Calculated properties

Ba3Cr2O8 [R-3m] was studied in DFT (r2SCAN), where its formation energy from the elements equals -2.7 eV per atom.

Within B3LYP, Ag2PdO2 [Immm] is found to have a formation energy from the elements of -0.3 eV per atom.

tetragonal Na3PS4 [P-421c] was studied in revPBE+D3, where its formation energy from the elements equals -1.0 eV per atom.

Within rVV10, CsCl-type TmCd is found to have a formation energy from the elements of -0.3 eV per atom.

When MnSO4 (Cmcm) is measured, the formation enthalpy is -1.838 eV/atom (298 K). MnSO4 [Cmcm] was studied in optB86b-vdW, where its formation energy from the elements equals -1.5 eV per atom.

Within optB88-vdW, NaCrSi2O6 [C2/c] is found to have a formation energy from the elements of -2.7 eV per atom.

When GeO2 (P42/mnm) is measured, the formation enthalpy is -580.1 kJ/mol, or -2.004 eV/atom (298.15 K). Within vdW-DF2, rutile GeO2 [P42/mnm] is found to have a formation energy from the elements of -1.6 eV per atom.

Measurements on GaAs (F-43m) find a formation enthalpy of -17 kcal/mol (298 K). GaAs was studied in r²SCAN+D4, where its formation energy from the elements equals -0.5 eV per atom.

Within BEEF-vdW, with its ensemble's spread, Pd2HfGa [Fm-3m] is found to have a formation energy from the elements of -0.7 eV per atom.

In the lab, TiBr4 (Pa-3) shows a formation enthalpy of -618 kJ/mol (298.15 K). TiBr4 [Pa-3] was studied in hybrid DFT (HSE06), where its formation energy from the elements equals -1.4 eV per atom.

Experimentally, AuI (P42/ncm) has a formation enthalpy of 0.0043 eV/atom (298 K). AuI [P4_2/ncm] was studied in DFT (LDA), where its formation energy from the elements equals 0.0 eV per atom.

PtTe [R-3m] was studied in MS2, where its formation energy from the elements equals -0.4 eV per atom.

Experimentally, Na2Se (Fm-3m) has a formation enthalpy of -332.2 kJ/mol (powder, 298.15 K, aqueous solution calorimetry). antifluorite Na2Se [Fm-3m] was studied in SCAN, where its formation energy from the elements equals -1.3 eV per atom.

Experiment gives AuCl3 (P21/c) a formation enthalpy of -118 kJ/mol (monoclinic, 298.15 K). AuCl3 [P2_1/c] was studied in DFT (r2SCAN), where its formation energy from the elements equals -0.4 eV per atom.

When SrCO3 (Pnma) is measured, the formation enthalpy is -1218.4 kJ/mol (298 K). Within BEEF-vdW, strontianite (SrCO3) [Pnma] is found to have a formation energy from the elements of -2.3 eV per atom.

In the lab, MgH2 (P42/mnm) shows a formation enthalpy of -76.1 kJ/mol, or -0.263 eV per atom. Within vdW-DF2, α-MgH2 is found to have a formation energy from the elements of -0.4 eV per atom.

TiRh3 [Pm-3m] was studied in LAK, where its formation energy from the elements equals -0.6 eV per atom.

Within BEEF-vdW, orthorhombic EuMnO3 is found to have a formation energy from the elements of -2.4 eV per atom.

Within r²SCAN+D4, SrMg3SiN4 [I4_1/a] is found to have a formation energy from the elements of -1.2 eV per atom.

As measured, K2Si4O9 (triclinic, P-1) has a formation enthalpy of -4315.8 kJ/mol (298 K). Within BEEF-vdW, with its ensemble's spread, K2Si4O9 wadeite is found to have a formation energy from the elements of -2.6 eV per atom.

Within vdW-DF3-opt2, L12 Fe3Pt [Pm-3m] is found to have a formation energy from the elements of 0.0 eV per atom.

zircon-type YAsO4 [I41/amd] was studied in BEEF-vdW, where its formation energy from the elements equals -2.4 eV per atom.

Within MACE-MPA-0 (a learned potential that was trained on PBE), at its own relaxed structure and not DFT's, HoPt2 [Fd-3m] is found to have a formation energy from the elements of -1.1 eV per atom.

RbAg2SbS4 [P3_221] was studied in revPBE+D3, where its formation energy from the elements equals -0.4 eV per atom.